According to r²SCAN, Co6TiW (space group Fm-3m) has an isotropic Poisson ratio (VRH) of 0.256, a polycrystalline longitudinal elastic wave velocity vl of 6.681 km s⁻¹, a transverse sound velocity vt of the polycrystalline aggregate of 3.826 km s⁻¹ and an elastic-constant Debye temperature TD of 566.1 K.
According to r²SCAN, WRh7 (space group Fm-3m) has an isotropic Poisson ratio (VRH) of 0.262, a polycrystalline longitudinal elastic wave velocity vl of 6.216 km s⁻¹, a transverse sound velocity vt of the polycrystalline aggregate of 3.531 km s⁻¹ and an elastic-constant Debye temperature TD of 485.4 K.
According to GGA-PBEsol, Al4Ni3Pt (space group Im-3m) has an isotropic Poisson ratio (VRH) of 0.341, a polycrystalline longitudinal elastic wave velocity vl of 5.761 km s⁻¹, a transverse sound velocity vt of the polycrystalline aggregate of 2.829 km s⁻¹ and an elastic-constant Debye temperature TD of 407.7 K.
According to SOGGA, CGaNi3 (space group Pm-3m) has an isotropic Poisson ratio (VRH) of 0.349, a polycrystalline longitudinal elastic wave velocity vl of 6.327 km s⁻¹, a transverse sound velocity vt of the polycrystalline aggregate of 3.046 km s⁻¹ and an elastic-constant Debye temperature TD of 468.2 K.
At the r²SCAN level, BRh3Ta (space group Pm-3m) (same cell size and shape as HfRh3B) shows an isotropic Poisson ratio (VRH) of 0.443.
At the r²SCAN level, C (space group Fd-3m) shows an isotropic Poisson ratio (VRH) of 0.068, a Vickers hardness (empirical model) of 82.52 GPa, a polycrystalline longitudinal elastic wave velocity vl of 18.29 km s⁻¹, a transverse sound velocity vt of the polycrystalline aggregate of 12.45 km s⁻¹ and an elastic-constant Debye temperature TD of 2268 K. In the lab, it shows a Poisson's ratio of 0.07 (diamond, indenter), a Vickers hardness of 10000 kgf/mm² (diamond, natural), a longitudinal speed of sound of 18.2 km/s (diamond, natural diamond), a transverse speed of sound of 12.3 km/s (diamond, derived from measured elastic constants) and a Debye temperature of 1850 K (diamond, 300 K, calorimetric).
At the GGA-PBEsol level, Ca6O7STa (space group F-43m) shows an isotropic Poisson ratio (VRH) of 0.233, a polycrystalline longitudinal elastic wave velocity vl of 6.520 km s⁻¹, a transverse sound velocity vt of the polycrystalline aggregate of 3.847 km s⁻¹ and an elastic-constant Debye temperature TD of 511.1 K.
At the GGA-PBEsol level, HfAu4Zn (space group F-43m) (on the lattice of HfCu4Zn) shows an isotropic Poisson ratio (VRH) of 0.390, a polycrystalline longitudinal elastic wave velocity vl of 6.232 km s⁻¹, a transverse sound velocity vt of the polycrystalline aggregate of 2.647 km s⁻¹ and an elastic-constant Debye temperature TD of 376.8 K.
According to DFT-LDA, Sn3CdS4 (space group Pm-3m) (on the lattice of Sn3ZnS4) has an isotropic Poisson ratio (VRH) of 0.317, a polycrystalline longitudinal elastic wave velocity vl of 4.643 km s⁻¹, a transverse sound velocity vt of the polycrystalline aggregate of 2.404 km s⁻¹ and an elastic-constant Debye temperature TD of 289.3 K.
At the r²SCAN level, Cu2Ta (space group Fd-3m) shows an isotropic Poisson ratio (VRH) of 0.379, a polycrystalline longitudinal elastic wave velocity vl of 4.522 km s⁻¹, a transverse sound velocity vt of the polycrystalline aggregate of 2.000 km s⁻¹ and an elastic-constant Debye temperature TD of 282.1 K.
At the GGA-PBEsol level, HfAuCuIn (space group F-43m) shows an isotropic Poisson ratio (VRH) of 0.383, a polycrystalline longitudinal elastic wave velocity vl of 3.813 km s⁻¹, a transverse sound velocity vt of the polycrystalline aggregate of 1.658 km s⁻¹ and an elastic-constant Debye temperature TD of 215.5 K.
According to r²SCAN, CLiRu3 (space group Pm-3m) has an isotropic Poisson ratio (VRH) of 0.307, a polycrystalline longitudinal elastic wave velocity vl of 6.451 km s⁻¹, a transverse sound velocity vt of the polycrystalline aggregate of 3.401 km s⁻¹ and an elastic-constant Debye temperature TD of 485.4 K.
According to r²SCAN, CdPbRb2Te4 (space group I-42m) (remark: doubtful: two programs disagree under PBEsol) has an isotropic Poisson ratio (VRH) of 0.269, a transverse sound velocity vt of the polycrystalline aggregate of 1.290 km s⁻¹ and an elastic-constant Debye temperature TD of 127.3 K.
At the r²SCAN level, CuO3Y (space group Pm-3m) shows an isotropic Poisson ratio (VRH) of 0.298, a polycrystalline longitudinal elastic wave velocity vl of 7.259 km s⁻¹, a transverse sound velocity vt of the polycrystalline aggregate of 3.893 km s⁻¹ and an elastic-constant Debye temperature TD of 590.3 K.
According to DFT-LDA, LiNi2 (space group Fd-3m) has an isotropic Poisson ratio (VRH) of 0.267, a polycrystalline longitudinal elastic wave velocity vl of 6.470 km s⁻¹, a transverse sound velocity vt of the polycrystalline aggregate of 3.646 km s⁻¹ and an elastic-constant Debye temperature TD of 537.2 K.
According to optPBE-vdW, LuNi2 Laves phase (space group Fd-3m) has an isotropic Poisson ratio (VRH) of 0.328, a polycrystalline longitudinal elastic wave velocity vl of 4.195 km s⁻¹, a transverse sound velocity vt of the polycrystalline aggregate of 2.121 km s⁻¹ and an elastic-constant Debye temperature TD of 287.8 K. In the lab, LuNi2 (F-43m) shows a Debye temperature of 278 K (polycrystal, calorimetric, Cp/T against T² below 4 K).
At the r²SCAN level, Rh7Au (space group Fm-3m) shows an isotropic Poisson ratio (VRH) of 0.297, a polycrystalline longitudinal elastic wave velocity vl of 5.626 km s⁻¹, a transverse sound velocity vt of the polycrystalline aggregate of 3.025 km s⁻¹ and an elastic-constant Debye temperature TD of 415.5 K.
According to r²SCAN, ordered RbMg0.5Cd0.5F3 (space group Fm-3m) has an isotropic Poisson ratio (VRH) of 0.285, a polycrystalline longitudinal elastic wave velocity vl of 5.138 km s⁻¹, a transverse sound velocity vt of the polycrystalline aggregate of 2.819 km s⁻¹ and an elastic-constant Debye temperature TD of 378.7 K.
At the r²SCAN level, B1 magnesium oxide shows an isotropic Poisson ratio (VRH) of 0.186, a polycrystalline longitudinal elastic wave velocity vl of 9.851 km s⁻¹, a transverse sound velocity vt of the polycrystalline aggregate of 6.116 km s⁻¹ and an elastic-constant Debye temperature TD of 957.0 K. As measured, it has a Poisson's ratio of 0.18 (298 K), a longitudinal speed of sound of 9.7 km/s (periclase, 298 K, VRH aggregate from single-crystal moduli), a transverse speed of sound of 6.01 km/s (periclase, 298 K, isotropic average from elastic moduli) and a Debye temperature of 946 K (calorimetric, low-temperature limit).
According to HSE, Ni2GeO4 (space group Fd-3m) has an isotropic Poisson ratio (VRH) of 0.305, a polycrystalline longitudinal elastic wave velocity vl of 7.386 km s⁻¹, a transverse sound velocity vt of the polycrystalline aggregate of 3.909 km s⁻¹ and an elastic-constant Debye temperature TD of 604.8 K. Experimentally, it has a longitudinal speed of sound of 7.14 km/s (spinel, polycrystal) and a transverse speed of sound of 3.93 km/s (spinel, polycrystal).
According to GGA-PBEsol, BaBiS3 (space group Pm-3m) has an isotropic Poisson ratio (VRH) of 0.290, a polycrystalline longitudinal elastic wave velocity vl of 4.024 km s⁻¹, a transverse sound velocity vt of the polycrystalline aggregate of 2.189 km s⁻¹ and an elastic-constant Debye temperature TD of 240.2 K.
According to HSE, Cs2F6InNa double perovskite has an isotropic Poisson ratio (VRH) of 0.277, a polycrystalline longitudinal elastic wave velocity vl of 3.529 km s⁻¹, a transverse sound velocity vt of the polycrystalline aggregate of 1.960 km s⁻¹ and an elastic-constant Debye temperature TD of 247.6 K.
At the r²SCAN level, TiIr7 (space group Fm-3m) shows an isotropic Poisson ratio (VRH) of 0.246, a polycrystalline longitudinal elastic wave velocity vl of 5.612 km s⁻¹, a transverse sound velocity vt of the polycrystalline aggregate of 3.259 km s⁻¹ and an elastic-constant Debye temperature TD of 443.4 K.
At the GGA-PBEsol level, V2Al (space group I4/mcm) shows an isotropic Poisson ratio (VRH) of 0.346.
At the r²SCAN level, Ba2NiPtSe6 (space group Fm-3m) shows an isotropic Poisson ratio (VRH) of 0.441, a polycrystalline longitudinal elastic wave velocity vl of 3.403 km s⁻¹, a transverse sound velocity vt of the polycrystalline aggregate of 1.104 km s⁻¹ and an elastic-constant Debye temperature TD of 128.6 K.
At the GGA-PBEsol level, Al6CeLaMn2 (space group Fm-3m) shows an isotropic Poisson ratio (VRH) of 0.235, a polycrystalline longitudinal elastic wave velocity vl of 6.093 km s⁻¹, a transverse sound velocity vt of the polycrystalline aggregate of 3.587 km s⁻¹ and an elastic-constant Debye temperature TD of 443.4 K.
At the HSE level, CdMgZr (space group P4/nmm) (remark: doubtful) shows an isotropic Poisson ratio (VRH) of 0.276, a transverse sound velocity vt of the polycrystalline aggregate of 2.396 km s⁻¹ and an elastic-constant Debye temperature TD of 284.1 K.
According to GGA-PBEsol, CaFeH6Sr (space group F-43m) has an isotropic Poisson ratio (VRH) of 0.231, a polycrystalline longitudinal elastic wave velocity vl of 5.647 km s⁻¹, a transverse sound velocity vt of the polycrystalline aggregate of 3.338 km s⁻¹ and an elastic-constant Debye temperature TD of 508.2 K.
According to GGA-PBEsol, Rb2MgZnF6 (space group Fm-3m) (on the lattice of Rb2MgCdF6) has an isotropic Poisson ratio (VRH) of 0.243, a polycrystalline longitudinal elastic wave velocity vl of 4.440 km s⁻¹, a transverse sound velocity vt of the polycrystalline aggregate of 2.588 km s⁻¹ and an elastic-constant Debye temperature TD of 345.7 K.
At the GGA-PBEsol level, Ba2O6PdZr (space group Fm-3m) shows an isotropic Poisson ratio (VRH) of 0.254, a polycrystalline longitudinal elastic wave velocity vl of 6.498 km s⁻¹, a transverse sound velocity vt of the polycrystalline aggregate of 3.732 km s⁻¹ and an elastic-constant Debye temperature TD of 518.0 K.
According to r²SCAN, S3SiSr (space group Pm-3m) has an isotropic Poisson ratio (VRH) of 0.263, a polycrystalline longitudinal elastic wave velocity vl of 6.132 km s⁻¹, a transverse sound velocity vt of the polycrystalline aggregate of 3.475 km s⁻¹ and an elastic-constant Debye temperature TD of 422.6 K.
At the r²SCAN level, Sc4SnTe3 (space group Pm-3m) shows an isotropic Poisson ratio (VRH) of 0.259, a polycrystalline longitudinal elastic wave velocity vl of 4.650 km s⁻¹, a transverse sound velocity vt of the polycrystalline aggregate of 2.654 km s⁻¹ and an elastic-constant Debye temperature TD of 298.1 K.